Crystal; Space group; Case; Theory; Remark; Result; expt.
AgBiNa; P4/nmm, tetragonal; neutral point defect V_Bi; r²SCAN+rVV10; -; change of the net moment by a vacancy 0.00 μB; -
Mg6Si2Sr; P4/mmm, tetragonal; -; DFT (r2SCAN); -; "density 2.36 g/cm³; energy above competing phases 35 meV/atom; cohesive energy 2.57 eV/atom; states at Fermi level 0.31 per eV per atom"; -
GaSmZn; P63/mmc, hexagonal; -; DFT (r2SCAN); 4f levels left out; calculated band gap 0.0 eV; -
CdO24Pb7Ti4Zr4(010) slab; Fmm2, orthorhombic; -; DFT (r2SCAN); -; surface energy 1.0 J/m²; -
fcc rhodium metal; -; no spin; DFT (r2SCAN); -; volume 14 Å³ per atom; Rh (Fm-3m): volume = 13.75 Å³/atom (diffraction)
ordered In0.5Al0.5N; Pmc21, orthorhombic; -; r²SCAN+rVV10; -; bulk modulus 175 GPa; -
CsCuSe4Sm2; Cmcm, orthorhombic; -; DFT (r2SCAN); -; volume 28 Å³ per atom; volume = 27.88 Å³/atom (diffraction)
As4CdGa4S; R3m, rhombohedral; neutral point defect V_S, S-rich; DFT (r2SCAN); -; formation energy 2.8 eV; -
Au13Pt2; P-1, triclinic; -; DFT (r2SCAN); -; "density 18.99 g/cm³; energy above competing phases 11 meV/atom; cohesive energy 3.68 eV/atom; states at Fermi level 0.27 per eV per atom"; -
ErFeRu(001) slab; Imma, orthorhombic; -; r²SCAN+rVV10; -; work function 3.5 eV; -
Cr3Si-type PtTi3(221) slab; -; -; DFT (r2SCAN); -; surface energy 2.3 J/m²; -
MgMnTe2; P-3m1; -; r²SCAN+rVV10; -; "density 5.49 g/cm³; energy above competing phases 43 meV/atom; cohesive energy 3.33 eV/atom"; -
F4MgSn(100) slab; C2, monoclinic; -; DD-RSH-CAM, as a correction to r²SCAN+rVV10; -; "ionisation energy by DD-RSH-CAM 7.51 eV; electron affinity by DD-RSH-CAM 1.47 eV"; -
CoMoO6Se; P21, monoclinic; -; r²SCAN+U+rVV10; -; calculated band gap 3.0 eV; -
AgCdGaTe3; C2221; (101) surface; r²SCAN+rVV10; -; surface energy 0.4 J/m²; -
wurtzite CdS; P63mc; (10-10) surface; r²SCAN+rVV10; -; "semilocal electron affinity 4.74 eV; semilocal ionisation energy 6.35 eV"; CdS (P63mc): electron affinity = 4.5 eV, ionisation energy = 7.21 eV